First-principles data

C40 tantalum digermanide(0001) surface, 11.2 Å film by r2SCAN meta-GGA -> computed band-gap energy 0.00 eV; vs measured: bulk TaGe2 (C40, P6222): band gap 0 eV (a metal, no gap)
BaSe3 (space group Cmcm), (001) surface, 8.8 Å film by HSE06 hybrid DFT -> computed E_g (direct) 1.499 eV; vs measured: bulk BaSe3 (P-421m): smallest direct gap 1.7 eV (powder, optical absorption edge)
FeSi (space group Pm-3m) by MS-B86bl -> DOS near E_F (about ±0.4 eV) 0.430 states/eV per atom
distrontium stannate (space group Cmce, No. 64), Cd at the Sn position (CdSn), 1 in 4 by r2SCAN+rVV10 -> substitution energy 5.69 eV
TiGaF5 (space group C2/c, No. 15) by GW (G₀W₀@r2SCAN) -> computed width of the largest electronic gap close to E_F 4.798 eV, computed gap between the highest occupied and lowest unoccupied levels 4.798 eV
PdSe2 (space group Pa-3), Nb substituting for Pd, 1 in 8 by r2SCAN meta-GGA -> unit cell dimension a 6.237 angstrom, mean distance between the dopant and its 6 nearest neighbours 2.577 angstrom, change in cell volume per atom 0.038 %
AcHO2(100) surface (space group P2_1/m, No. 11), 13.0 Å film by DFT (PBEsol) -> valence band maximum below the vacuum level 4.47 eV
Nb2Mo3 (space group P4/mmm), neutral Mo vacancy (site 2 of 4), 40-atom cell, Mo-rich by PET-MAD-S 1.6 (machine-learned potential) -> defect formation energy 2.02 eV
CuNbO3 (space group R-3, No. 148) by r2SCAN meta-GGA (remark: doubtful) -> average distance from Nb to its 3 nearest neighbors 1.920 angstrom
InGa3N2Sb2 (space group C2), Zn substituting for In, 1 in 4 by HSE06 hybrid DFT -> DOS near E_F (about ±0.4 eV) 0.124 states/eV per atom
Na2SnCl4 (space group Cmmm, No. 65) by HSE06 hybrid DFT -> computed band-gap energy 3.79 eV
MgLaSn (space group I4/mmm), (100) surface, 6.8 Å film by r2SCAN+SOC (remark: doubtful) -> DOS near E_F (about ±0.2 eV) 0.878 states/eV per atom
Ru2PtNiAl4(11-20) surface (space group R-3m, No. 166), 8.4 Å film by HSE03 -> computed band-gap energy 0.00 eV
La4PdPSe2 (space group P2/m, No. 10) by HSE06 hybrid DFT -> mean atomic volume 28.1 Å³/atom
NaSr2O6I (space group Fm-3m, No. 225) by DFT (PBEsol) -> crystallographic density D_x 5.145 g cm⁻³, unit cell dimension a 8.162 angstrom, average distance from Sr to its 12 nearest neighbors 2.889 angstrom
cesium strontium trifluoride (space group Pm-3m, No. 221), Sc at the Sr position (ScSr), 1 in 8 by DFT (PBEsol) (remark: doubtful: the moment doesn't fit the electron count, so bands are partly filled on this k-mesh) -> net magnetic moment of the simulation cell (spin only) 0.745 Bohr magnetons, largest local spin magnetic moment μ_spin 0.295 Bohr magnetons